At the optB88-vdW level, MnP-type PtSi shows a density of states within about 0.2 eV of the Fermi level of 0.229 states/eV per atom.

At the rSCAN level, Al [Fm-3m] shows a volume of 16 Å³/atom. Measurements on Al (Fm-3m) find a volume of 16.41 Å³/atom (diffraction).

At the GGA-PBEsol level, the (11-20) surface of Ga2CS [R3m] (10.5 Å film) shows an electron affinity of 4.1 eV.

At the LDA level, a (100)-oriented slab of GaSb (gallium antimonide) (ca. 11 Å thick, outermost antimony exchanged for arsenic) shows a work function of 4.9 eV.

At the GGA-PBEsol level, ordered Sn0.75Ge0.25Te [#221] (remark: doubtful: the cell and its end members may not have kept one structure) shows an energy of mixing from SnTe and GeTe in the Fm-3m structure of 24.50 meV/atom.

At the GGA-PBE level, a neutral missing aluminum atom (v_Al) (site 2 of 5) in GaAl5N6 (gallium aluminum nitride) [#8] (supercell size: 36 atoms) shows a net spin moment of the cell of 2.999 μB and a largest spin moment on one atom of 0.455 μB.

At the GGA-PBEsol level, the (11-20) surface of Ga3Al2Sb5 [R3m] (4.3 Å film) shows a mean distance to the nearest neighbour of 2.613 Å, a distance between the film's outermost nuclei of 2.805 Å and a shortest distance between two atoms of 2.603 Å.

At the LDA level, a (010)-oriented CdZn2SSe2 surface [#8] (d_slab = 8.1 Å) (remark: doubtful: it includes the strain energy of another functional's geometry) shows a surface energy of 0.6 J/m2.

At the GGA-PBEsol level, a (110)-oriented slab of HgTe (mercury telluride) (ca. 7 Å thick, outermost tellurium exchanged for sulfur) shows an ionization energy of 5.6 eV.

At the r²SCAN level, the neutral phosphorus self-interstitial (P_i) in ordered Al0.75In0.25P [#215] (supercell size: 32 atoms) (remark: doubtful: the moment doesn't fit the electron count, so bands are partly filled on this k-mesh) shows a net spin moment of the cell of 0.884 μB and a largest spin moment on one atom of 0.096 μB.

At the LDA level, SnSi2Ge3 [#156] shows a formation energy of 0.1 eV/atom.

According to r²SCAN, In4As3P [P-43m] has an energy of mixing from InAs and InP in the F-43m structure of 4.020 meV/atom.

According to SevenNet-0 (machine-learned potential), a (001)-oriented surface of Hf2TiC3 (hafnium titanium carbide) [#71] (d_slab = 4.8 Å) has a surface energy of 3.5 J/m2.

According to HSE, Li7Ag2N3 [R-3m] has a calculated band gap of 1.5 eV.

At the LDA level, TiVO4 (titanium vanadium oxide) [#63] shows a net magnetic moment of 0.0 μB/atom.

According to r²SCAN, a neutral missing cadmium atom (v_Cd) in ScCd3 intermetallic [#194] (supercell size: 24 atoms) has a density of states within about 0.4 eV of the Fermi level of 0.599 states/eV per atom.